HSE06+D3(BJ) predicts that C5Sb4 [R3c] has a theoretical smallest direct gap of 0.488 eV.
r2SCAN meta-GGA gives BeTe [P42/mnm] (at 2 gigapascals) (remark: without LO-TO splitting) a highest zone-center phonon of 523 cm⁻¹. Experiment gives BeTe (F-43m) a highest zone-centre phonon of 461 cm⁻¹ (film, Raman scattering).
r2SCAN meta-GGA predicts that CsK2Bi [Fm-3m] (remark: without LO-TO splitting) has a highest zone-center phonon of 104 cm⁻¹.
HISS gives LaAuS2 [Pmma] a bulk modulus of 54 GPa.
GGA-PBEsol gives AlB2 [P6/mmm] a density of 3.179 g/cm³, a mean distance to the nearest neighbour of 1.947 Å, a lattice constant a of 2.999 Å, a lattice constant c of 3.258 Å and a mean distance from Al to its 12 nearest neighbours of 2.378 Å. When it is measured, the density is 3.19 g/cm³ (hexagonal, X-ray) and a = 3.01, c = 3.26 Å (AlB2 type).
DFT-LDA predicts that PbSi7C2Ge6 [Imm2] (ε = +1.6% along [001], all other strain components zero) has a density of states within about 0.4 eV of the Fermi level of 0.219 states/eV per atom.
DD-RSH-CAM predicts that InAl2P3 [I-4m2] has a theoretical smallest direct gap of 2.597 eV.
vdW-DF3-opt2 predicts that h-BN [P63/mmc] (+1.5% shear strain between [1-100] and [0001]) has a lowest optical phonon at the zone centre (negative if imaginary) of 51.60 cm⁻¹.
OFR2 gives Sr3Ca3SnS8 [R-3m] a theoretical band gap of 1.26 eV.
MACE-MPA-0 (machine-learned potential) predicts that Ti3RuAl2 [P4/mmm] (remark: without LO-TO splitting) has a highest zone-center phonon of 302 cm⁻¹.
rVV10 gives NiSe2 [P-3m1] (+2.4% (0001) biaxial strain, out-of-plane dimension fixed) a density of states within about 0.2 eV of the Fermi level of 0.516 states/eV per atom, a mean Fermi velocity of 4.497 10⁵ m/s, an energy relative to the unstrained cell of 12.84 meV/atom and a mean in-plane stress, positive in tension of 4.313 GPa.
HSE06 hybrid DFT gives NbAu2 [P6/mmm] a lowest optical phonon at the zone centre (negative if imaginary) of 55.59 cm⁻¹.
BLYP predicts that V3Mo2Pd [P4/mmm] has a density of states within about 0.2 eV of the Fermi level of 1.075 states/eV per atom.
GGA-PBEsol predicts that SrMg2As2 [I4/mmm] (remark: doubtful: the gap is so narrow that the bands may be inverted) has an electron effective mass of 0.24 electron masses.
r2SCAN meta-GGA gives MgHg3ZnTe5 [R3m] (remark: without LO-TO splitting) a highest zone-center phonon of 261 cm⁻¹.
HLE17 gives Ga6PAs5 [C222] a hole mass (harmonic mean over directions) of 0.119 m_e.